yttrium hypocarbide (Y$_{2}$C) (space group R-3m, No. 166) (P = 4.5 GPa) was studied in GGA-PBEsol, where its density of states within about 0.2 eV of the Fermi level equals 0.921 states/eV per atom, its mean Fermi velocity equals 2.343 10⁵ m/s, its Drude plasma energy (mean over directions) equals 2.810 eV, its Drude plasma energy (in the basal plane) equals 3.090 eV, its Drude plasma energy (along c) equals 2.143 eV and its resistivity times mean free path, ρλ (mean over directions) equals 16.16 10⁻¹⁶ Ω m².

CaB6 (space group Pm-3m) was studied in GGA-PBEsol, where its longitudinal speed of sound in a polycrystal equals 10.36 km/s, its transverse speed of sound in a polycrystal equals 5.832 km/s and its elastic Debye temperature equals 894.8 K. As measured, it has a Debye temperature of 700 K (diffraction, x-ray).

AsNiSe (space group P2$_{1}$3, No. 198) was studied in PET-OMAD-S (machine-learned potential) (remark: without LO-TO splitting), where its highest zone-center phonon frequency equals 245 cm-1.

Within DFT-LDA, zircon lutetium vanadate is found to have a mean electron effective mass of 1.01 m_e.

Within HSE06@PBE, zinc silicon nitride (ZnSiN$_{2}$) (space group R-3m, No. 166) (+2% (11-20) biaxial strain) is found to have a calculated band gap of 3.36 eV.

Within GGA-PBE, rock-salt TaC (space group Fm-3m) is found to have a volume of 11.2 Å³/atom. In experiments on it, the volume is 11.04 Å³/atom (diffraction).

Within DFT-LDA, CaFSbZn (space group P4/nmm, No. 129) is found to have a bulk modulus of 62 GPa.

AlCNb$_{2}$ MAX phase (under uniaxial strain of +3.6% in the [0001] direction) was studied in PET-OMAD-S (machine-learned potential), where its energy relative to the unstrained cell equals 12.66 meV/atom and its uniaxial stress, positive in tension equals 7.606 GPa.

MgO$_{3}$Zn$_{2}$ (space group I-4m2, No. 119) was studied in GGA-PBEsol, where its volume equals 11.8 Å³/atom.

Within optB88-vdW, Cu$_{2}$Pt (space group P-3m1, No. 164) is found to have a density of states within about 0.2 eV of the Fermi level of 0.354 states/eV per atom, a mean Fermi velocity of 8.435 10⁵ m/s, a Drude plasma energy (mean over directions) of 7.148 eV, a Drude plasma energy (in the basal plane) of 7.632 eV, a Drude plasma energy (along c) of 6.066 eV and a resistivity times mean free path, ρλ (mean over directions) of 8.340 10⁻¹⁶ Ω m².

Within PET-MAD-S 1.6 (machine-learned potential), TiNbWAl5 (space group P4/mmm) is found to have a shear modulus (Hill average) of 51.13 GPa, a Young's modulus (Hill average) of 135.3 GPa, an elastic constant C11 of 152.6 GPa, an elastic constant C12 of 133.8 GPa, an elastic constant C13 of 96.16 GPa and an elastic constant C33 of 191.7 GPa.

rhombohedral sodium azide (+0.8% (0001) biaxial strain) was studied in r²SCAN, where its strain normal to the (0001) plane equals -0.337 %.